Simulation summary

Formula	Space group	Case	Functional	Remark	Result	expt.
elpasolite K2NaScF6	-	conduction-band electrons	r2SCAN with spin–orbit coupling	The electrons are so heavy that they may hop rather than move in bands, which the calculation assumes	peak thermoelectric power factor per relaxation time at 300 K 10 ×10¹⁰ W/(m K² s); peak thermoelectric power factor per relaxation time at 600 K 8.1 ×10¹⁰ W/(m K² s); peak thermoelectric power factor per relaxation time at 900 K 7.3 ×10¹⁰ W/(m K² s)	-
Ba3Al2P4	#62	conduction-band electrons	r2SCAN with spin–orbit coupling	-	Seebeck coefficient α for a doping density of 1e+18/cm³ at 900 K -715 μV K⁻¹; Seebeck coefficient α for a doping density of 1e+19/cm³ at 900 K -518 μV K⁻¹; Seebeck coefficient α for a doping density of 1e+20/cm³ at 900 K -321 μV K⁻¹; Seebeck coefficient α for a doping density of 1e+21/cm³ at 900 K -135 μV K⁻¹	-
Ba2ZnAsN	#11	-	r2SCAN+rVV10 and r2SCAN	-	average LO phonon energy 31 meV	-
MgGa2Se2S2	#166	at 600 kelvin	r2SCAN+rVV10	-	phonon frequency at which cumulative κ_lat reaches 50% of the total 63 cm⁻¹; phonon frequency at which cumulative κ_lat reaches 90% of the total 109 cm⁻¹	-
orthorhombic thulium chromite	-	-	HSE06 hybrid DFT	-	optical dielectric constant 4.57; index of refraction (n) 2.14; refractive index anisotropy (Δn) 0.040; sub-bandgap reflectance 0.131; clamped-ion polarisability 6.89 Å³ per formula unit	-
MgRhB	P6222	-	r2SCAN meta-GGA	-	resistivity at 300 K with current parallel to a 110 μΩ cm; electrical resistivity along the c axis at 300 K 160 μΩ cm	-
C2H5N3OS	#14	-	r2SCAN+rVV10	-	√⟨u²⟩ per Cartesian component for C at 0 K 0.067 Å; √⟨u²⟩ per Cartesian component for H at 0 K 0.142 Å; √⟨u²⟩ per Cartesian component for O at 0 K 0.082 Å; √⟨u²⟩ per Cartesian component for N at 0 K 0.073 Å; √⟨u²⟩ per Cartesian component for S at 0 K 0.068 Å	-
RbSbB2O6	#9	-	r2SCAN meta-GGA	-	mean atomic volume 13 Å³/atom	volume 12.67 Å³/atom (293 K, diffraction)
YSnF7	#4	-	HSE06 hybrid DFT	-	optical dielectric constant 2.09; index of refraction (n) 1.45; refractive index anisotropy (Δn) 0.010; sub-bandgap reflectance 0.033; clamped-ion polarisability 8.56 Å³ per formula unit	-
GaAlO3	#155	-	r2SCAN meta-GGA	-	average linear coefficient of thermal expansion (CTE) at 100 K 1.6 ppm/K; average linear coefficient of thermal expansion (CTE) at 200 K 4.5 ppm/K; average linear coefficient of thermal expansion (CTE) at 300 K 6.3 ppm/K; average linear coefficient of thermal expansion (CTE) at 400 K 7.3 ppm/K; average linear coefficient of thermal expansion (CTE) at 500 K 7.9 ppm/K; average linear coefficient of thermal expansion (CTE) at 700 K 8.5 ppm/K	-
SrMoF6	R-3	-	r2SCAN+U	-	highest lattice vibrational frequency 655 cm⁻¹; highest longitudinal-optic mode frequency at the Brillouin zone centre 655 cm⁻¹	-
Ag3NbS4	P-43m	electrons	HSE06 with spin–orbit coupling	-	Seebeck coefficient α for a doping density of 1e+18/cm³ at 600 K -715 μV K⁻¹; Seebeck coefficient α for a doping density of 1e+19/cm³ at 600 K -517 μV K⁻¹; Seebeck coefficient α for a doping density of 1e+20/cm³ at 600 K -320 μV K⁻¹; Seebeck coefficient α for a doping density of 1e+21/cm³ at 600 K -133 μV K⁻¹	-
olivine-type LiNiAsO4	-	-	r2SCAN+U	-	highest lattice vibrational frequency 902 cm⁻¹; highest longitudinal-optic mode frequency at the Brillouin zone centre 902 cm⁻¹; average phonon frequency 393 cm⁻¹; Debye temperature from the mean phonon frequency 755 K; largest frequency gap in the phonon band structure 198 cm⁻¹; vibrational energy at 0 K 73.2 meV/atom	-
RbSmSe2	#166	p-type carriers	HSE06 hybrid DFT	-	Seebeck coefficient α for a doping density of 1e+18/cm³ at 900 K 691 μV K⁻¹; Seebeck coefficient α for a doping density of 1e+19/cm³ at 900 K 493 μV K⁻¹; Seebeck coefficient α for a doping density of 1e+20/cm³ at 900 K 298 μV K⁻¹; Seebeck coefficient α for a doping density of 1e+21/cm³ at 900 K 135 μV K⁻¹	-
BaCuScSe3	#63	-	HSE06 with spin–orbit coupling	-	intrinsic Seebeck coefficient at 900 K -79 μV K⁻¹	-
nickel(II) metavanadate	#15	at 300 kelvin	r2SCAN+U	-	median phonon MFP for thermal transport 6.4 nm; median phonon group velocity (heat-carrying modes) 2.7 km s⁻¹; κ-weighted median phonon relaxation time 3.0 ps	-
silver(I) hexafluoroantimonate	#206	conduction-band electrons	r2SCAN with spin–orbit coupling	-	peak thermoelectric power factor per relaxation time at 300 K 3.2 ×10¹⁰ W/(m K² s); peak thermoelectric power factor per relaxation time at 600 K 8.6 ×10¹⁰ W/(m K² s); peak thermoelectric power factor per relaxation time at 900 K 16 ×10¹⁰ W/(m K² s)	-
BaAlGe	#187	-	r2SCAN meta-GGA	-	mean on-site interatomic force constant (IFC) for Ba 59 N/m; mean on-site interatomic force constant (IFC) for Al 100 N/m; mean on-site interatomic force constant (IFC) for Ge 103 N/m	-
Ba3CaFe2O9	#194	at 300 kelvin	r2SCAN+U	-	phonon frequency at which cumulative κ_lat reaches 50% of the total 60 cm⁻¹; phonon frequency at which cumulative κ_lat reaches 90% of the total 280 cm⁻¹	-
copper zinc silicon selenide	#82	at 600 kelvin	r2SCAN meta-GGA	-	median phonon MFP for thermal transport 61 nm; median phonon group velocity (heat-carrying modes) 2.4 km s⁻¹; κ-weighted median phonon relaxation time 20 ps	-
Cs2LiVO4	#36	conduction-band electrons	HSE06 with spin–orbit coupling	The electrons are so heavy that they may hop rather than move in bands, which the calculation assumes	Seebeck coefficient α for a doping density of 1e+18/cm³ at 900 K -815 μV K⁻¹; Seebeck coefficient α for a doping density of 1e+19/cm³ at 900 K -616 μV K⁻¹; Seebeck coefficient α for a doping density of 1e+20/cm³ at 900 K -418 μV K⁻¹; Seebeck coefficient α for a doping density of 1e+21/cm³ at 900 K -218 μV K⁻¹	-
Dy2OS2	#14	at 300 kelvin	r2SCAN meta-GGA	-	lattice thermal conductivity along the a axis 3.4 W/m-K; phonon thermal conductivity along b 4.3 W/m-K; LTC along the c-axis 3.7 W/m-K	-
Ga8As7P	#216	2p core orbital of gallium, reference: gallium, in space group 64	r2SCAN meta-GGA	-	BE relative to the VBM 1116.67 eV; binding energy shift ΔEB 0.27 eV; initial-state contribution to the core-level shift -0.33 eV; BE shift due to core-hole screening 0.59 eV	-
Ca2OTe	#129	conduction-band electrons	r2SCAN with spin–orbit coupling	-	peak thermoelectric power factor per relaxation time at 300 K 3.4 ×10¹⁰ W/(m K² s); peak thermoelectric power factor per relaxation time at 600 K 9.4 ×10¹⁰ W/(m K² s); peak thermoelectric power factor per relaxation time at 900 K 16 ×10¹⁰ W/(m K² s)	-